Benchmark for Na2Nb4O11 (Cc)

### Volume
| source | value | notes |
|---|---|---|
| r2SCAN | 12.16 Å³/atom | calculated |
| expt. | 12.04 Å³/atom | 300 K, diffraction |